DFT results

Calculations on B2 MgLi with PBEsol yield an atomic volume of 19.9 Å3/atom.
Calculations on tetragonal Ti$_2$AuCuSi$_4$ (P-4m2, no. 115) (at 10 gigapascals) with PBEsol yield an atomic volume of 13.3 Å3/atom.
Calculations on tetragonal HfZrGe$_2$O$_8$ (P422, no. 89) with PBEsol yield an atomic volume of 10.2 Å3/atom.
With PBEsol, we obtain for orthorhombic Ta$_3$Nb$_3$Pb$_2$ (Pmm2, no. 25) an atomic volume of 18.7 Å3/atom.
With PBEsol, we obtain for NaLaZr2O6 (Cm) an atomic volume of 13.9 Å3/atom.
Calculations on orthorhombic HfNbSi$_2$ (Pmc2$_1$, no. 26) with PET-OMAD-S (machine-learned potential) yield an atomic volume of 15.9 Å3/atom.
With PBEsol, we obtain for orthorhombic Co$_3$Ni$_2$Si$_{10}$ (Immm, no. 71) (+1.5% equibiaxial strain in (001)) an atomic volume of 12.8 Å3/atom.
As measured, CdS (F-43m) has a volume of 24.81 Å³/atom (diffraction). With PBE+D3, we obtain for zinc blende cadmium sulfide (F-43m, no. 216) an atomic volume of 25.4 Å3/atom.
With PBE, we obtain for tetragonal CoNiSnSi (P4mm, no. 99) an atomic volume of 14.4 Å3/atom.
Calculations on AgAlW2O8 (P2/c) with optB88-vdW yield an atomic volume of 11.8 Å3/atom.
Calculations on BaCaTi2O6 (Amm2) (-1% biaxial strain in the (001) plane) with PBE yield an atomic volume of 12.4 Å3/atom.
With PBEsol, we obtain for tetragonal Hf$_4$ZrN$_5$ (I4/mmm, no. 139) (+1% equibiaxial strain in (001)) an atomic volume of 11.6 Å3/atom.
With WC, we obtain for orthorhombic SnGe (Pmna, no. 53) (-0.5% equibiaxial strain in (001)) an atomic volume of 29.0 Å3/atom.
Experimentally, Ga (Cmcm) has a volume of 18.68 Å³/atom (257 K, diffraction). Calculations on Ga (I-43d) with LDA yield an atomic volume of 17.3 Å3/atom.
With PBE, we obtain for AlInGa2Sb4 (Pm, #6) (remark: doubtful: the k-mesh, or the interpolation on it, may be too coarse) an atomic volume of 31.6 Å3/atom.
With PBE, we obtain for Ta2W3MoN6 (Amm2) (+3% uniaxial strain along [010]) an atomic volume of 10.7 Å3/atom.
With PET-MAD-S 1.6 (machine-learned potential), we obtain for cubic CaBi$_3$ (Pm-3m, no. 221) an atomic volume of 30.6 Å3/atom.
As measured, GaS (P63/mmc) has a volume of 21.57 Å³/atom (diffraction). With PBEsol+D3, we obtain for 2H-gallium(II) sulfide an atomic volume of 21.0 Å3/atom.
Calculations on cubic Pb$_2$AlTaO$_6$ (Fm-3m, no. 225) with AM05 yield an atomic volume of 12.1 Å3/atom.
Calculations on rhombohedral KNbS$_3$ (R3m, no. 160) (uniaxial strain ∥ [0001]: +1.5%) with PBE yield an atomic volume of 24.3 Å3/atom.
With LDA, we obtain for rhombohedral Ga$_2$TeSe (R3m, no. 160) (-1.2% equibiaxial strain in (0001)) an atomic volume of 26.1 Å3/atom.
With AM05, we obtain for tetragonal BaFe$_2$S$_4$ (I4/m, no. 87) (uniaxial strain ∥ [001]: -1.5%) an atomic volume of 19.4 Å3/atom.
Calculations on TaTi2VSi4 (Pmm2) (at 8 GPa) with optB88-vdW yield an atomic volume of 14.0 Å3/atom.
With PBE, we obtain for orthorhombic Ba$_2$TiPbO$_6$ (Amm2, no. 38) an atomic volume of 15.1 Å3/atom.
Measurements on Cu (Fm-3m) find a volume of 11.81 Å³/atom (diffraction). Calculations on hcp copper (P6$_3$/mmc, no. 194) with SevenNet-l3i5 (machine-learned potential) yield an atomic volume of 11.8 Å3/atom.
With PBEsol, we obtain for Sr2RuPbO6 (P4/mmm) an atomic volume of 13.8 Å3/atom.
Experimentally, unstrained NiZn (P4/mmm) has a volume of 12.19 Å³/atom (diffraction). With WC, we obtain for beta1-NiZn (uniaxial strain ∥ [110]: +0.5%) an atomic volume of 11.5 Å3/atom.
With rev-vdW-DF2, we obtain for monoclinic PbWS$_2$Se$_2$ (P2/m, no. 10) an atomic volume of 23.0 Å3/atom.
With PBE+D3(BJ), we obtain for trigonal NbWMo$_2$S$_8$ (P3m1, no. 156) (+2.25% equibiaxial strain in (0001)) an atomic volume of 18.3 Å3/atom.
With LDA, we obtain for SnHfO4 (F-43m) an atomic volume of 28.8 Å3/atom.
In the lab, TaN (P-62m) shows a volume of 11.34 Å³/atom (diffraction). With PBEsol, we obtain for hexagonal tantalum nitride (P-62m, no. 189) an atomic volume of 11.2 Å3/atom.
With PBEsol, we obtain for ScYO3 (R3c) an atomic volume of 12.6 Å3/atom.